Simulation summary

ordered In2Sb0.5P0.5Bi (#82), +3% biaxial strain parallel to (001) | MACE-MPA-0 (machine-learned potential) | lowest optical phonon at the zone centre (negative if imaginary): 35.14 cm⁻¹
ordered AgGaS1.5Se0.5 (#5) | PET-OMAD-S (machine-learned potential) | volume: 21.7 Å³ per atom
In4HgSeTe2 (P2/m), at 2 GPa | HSE06 | volume: 27.1 Å³ per atom
HfZr3 (Pmm2) | LDA | density of states within about 0.2 eV of the Fermi level: 1.070 states/eV per atom
BN (#187) | rev-vdW-DF2 (remark: doubtful: two programs disagree under rev-vdW-DF2) | mean lattice thermal conductivity at 300 K: 224.4 W/(m K) | lattice thermal conductivity across the c axis at 300 K: 334.2 W/(m K) | lattice thermal conductivity along the c axis at 300 K: 4.841 W/(m K) | mean lattice thermal conductivity at 300 K with a single isotope of each element: 275.9 W/(m K); vs experiment: BN (cubic, F-43m): thermal conductivity = 6 W/(cm K), or 600 W/(m K) (300 K); BN (hexagonal (α-BN), P63/mmc): thermal conductivity = 2.9 W/(m K) (along c); BN (hexagonal): thermal conductivity = 3.9 W/(cm K) (polycrystal, in the basal plane, 298 K, compression-annealed pyrolytic, 2.18 g/cm3, 2 deg mosaic spread, steady-state heat flow)
NbYO4 (#65) | PBEsol | volume: 13.1 Å³ per atom; vs experiment: NbYO4 (C2/c): volume = 12.36 Å³/atom (diffraction)
RhPS (#198) | PBEsol | Poisson's ratio (Hill average): 0.244 | longitudinal speed of sound in a polycrystal: 7.365 km/s | transverse speed of sound in a polycrystal: 4.285 km/s | elastic Debye temperature: 577.1 K
InBPSb (#160) | r2SCAN+SOC (remark: doubtful: it includes the strain energy of another functional's geometry) | formation energy: 0.21 eV per atom